First-principles data

Calculations on the palladium tin lead germanide Pd4SnPbGe2 (Cc, No. 9) with DFT-LDA yield a density of states within about 0.4 eV of the Fermi level of 0.292 states/eV per atom and an energy of mixing from Pd2SnGe and Pd2PbGe in the Pmn21 structure of 2.478 meV/atom.

Calculations on Pt on the Ni site (PtNi) in CoNiGeSi3 (R3m, No. 160) (1 out of 4) with r2SCAN meta-GGA (remark: doubtful: it includes the strain energy of another functional's geometry) yield a substitution energy of -0.04 eV.

With DFT (PBEsol), we obtain for the (001) surface of rock-salt PbSe (Fm-3m) (6.2 Å film) a surface energy of 0.19 J/m2.

With PW91, we obtain for the (11-20) surface of Al2BAs3 (P3m1) (3.8 Å film) an electron affinity of 3.74 eV.

With PET-MAD-S 1.6 (machine-learned potential), we obtain for GaAl3PSb3 (Cm, No. 8) a lowest optical phonon at the zone centre (negative if imaginary) of 51.28 cm⁻¹.

Calculations on the (110) surface of Pb2SeS (P4/mmm) (12.2 Å film) with DFT (PBE) yield a surface energy of 0.15 J/m2.

With LAK, we obtain for the yttrium cobalt boride YCo3B2 (P6/mmm, No. 191) a calculated band gap of 0.00 eV. When it is measured, the band gap is 0 eV (a metal, no gap).

With DFT (PBEsol), we obtain for the (111) face of Nb-Sn compound Nb3Sn (Pm-3m, No. 221) (d_slab = 9.6 Å) a surface energy of 1.83 J/m2.

With BLYP, we obtain for a neutral Mg-on-Si antisite in chalcopyrite MgSiAs2 (I-42d) (32-atom cell) (remark: doubtful: the moment doesn't fit the electron count, so bands are partly filled on this k-mesh) a net spin moment of the cell of 1.16 μB and a largest spin moment on one atom of 0.132 μB.

With DFT (PBEsol), we obtain for the (110) surface of MgSc2Al (Fm-3m) (7.3 Å film) a work function of 4.01 eV.

With r2SCAN+rVV10, we obtain for a sheet of Sb4SSe3Te2 (Cm, No. 8) (layer count 2) (remark: doubtful) an electron affinity of 5.38 eV.

Calculations on B1 LaS with PET-OMAD-S (machine-learned potential) yield a volume of 24.7 Å³/atom. As measured, it has a volume of 24.24 Å³/atom (diffraction).

Calculations on the (11-20) surface of 2H-SiC (P63mc) (9.2 Å film, hydrogen-capped) with HSE06@PBE yield an ionization energy of 5.70 eV.

With HSE06@PBE, we obtain for a sheet of lead bromide PbBr2 (P63mc, No. 186) (1 ML) a calculated band gap of 3.65 eV. In experiments on bulk PbBr2 (Pnma), the optical gap is 3.97 eV (8 K, polarized reflectance).

With rev-vdW-DF2, we obtain for the (110) face of Pt-Pd compound PtPd (I41/amd, No. 141) (d_slab = 7.0 Å) a density of states within about 0.2 eV of the Fermi level of 2.026 states/eV per atom.

With DFT (PBEsol), we obtain for ZrOs2 (P63/mmc) a density of states within about 0.4 eV of the Fermi level of 0.891 states/eV per atom.

With PBE+D3(BJ), we obtain for Pb on the Ga site (PbGa) (site 1 of 4) in Ga4TeSe2S (P3m1, No. 156) (1 out of 16) a lattice constant a of 3.856 Å, a lattice constant c of 15.99 Å, a mean distance from the doped site to its 4 nearest neighbours of 2.759 Å and a change in volume per atom of 2.564 %.

With MACE-MPA-0 (machine-learned potential), we obtain for the barium strontium titanium oxide BaSrTi2O6 (Imm2, No. 44) a volume of 12.9 Å³/atom.

With DFT (PBEsol), we obtain for L10 NiCu (P4/mmm, No. 123) an energy of formation of 0.05 eV/atom.

With PBE+D3(BJ), we obtain for P on the Se site (PSe) (next to 1 Cd and 3 Zn) in CdZnSSe (P3m1, No. 156) (1 out of 8) (remark: doubtful: it includes the strain energy of another functional's geometry) a substitution energy of 1.77 eV.

With PBE+D3, we obtain for a neutral vacant Ge site (VGe) (next to 1 Ge and 3 Sn) in tin germanide SnGe (P21/m, No. 11) (24-atom host supercell) a density of states within about 0.4 eV of the Fermi level of 0.320 states/eV per atom.

Calculations on Sn substituting for Al (next to 1 Ga and 3 Se) in a sheet of Al2InGaTeSe3 (1 in 8) with r2SCAN+rVV10 (remark: doubtful) yield a substitution energy of 1.92 eV.

Calculations on the (11-20) face of indium gallium antimonide InGaSb2 (P3m1, No. 156) (d_slab = 8.9 Å) with DFT-LDA yield an ionization energy of 4.98 eV.

Calculations on Cd on the Cu site (CdCu) in tin copper oxide SnCuO2 (P4mm, No. 99) (1 out of 8) with PBE+D3(BJ) yield a substitution energy of -1.23 eV.

Calculations on Nb substituting for Ta in TaMoS4 (P-6m2) (1 in 4) with PBE+D3(BJ) yield a substitution energy of -0.01 eV.

Calculations on In3Al2As2Sb3 (Imm2) with SevenNet-l3i5 (machine-learned potential) yield an elastic Debye temperature of 202.3 K.

With rev-vdW-DF2, we obtain for a sheet of tungsten molybdenum telluride WMoTe4 (Pmn21, No. 31) (layer count 2) a density of states within about 0.2 eV of the Fermi level of 0.205 states/eV per atom.

Calculations on the (11-20) BeZn2SSe2 surface (P3m1, No. 156) (d_slab = 3.8 Å) with PBEsol+D3(BJ) (remark: doubtful: it includes the strain energy of another functional's geometry) yield a surface energy of 0.51 J/m2.

Calculations on As on the S site (AsS) (site 2 of 3) in Hf4S7Se (P3m1, No. 156) (1 out of 21) with DFT-LDA (remark: doubtful) yield a net spin moment of the cell of 0.273 μB and a largest spin moment on one atom of 0.033 μB.

With revPBE, we obtain for GeHfO4 (P63mc, No. 186) an energy of formation of -2.27 eV/atom.

Calculations on Rb2FCl (P4/mbm, No. 127) with SevenNet-0 (machine-learned potential) yield a volume of 29.0 Å³/atom.

Calculations on CdIn4As4Se (R3m, No. 160) with r2SCAN meta-GGA (remark: doubtful: it includes the strain energy of another functional's geometry) yield an energy of formation of -0.45 eV/atom.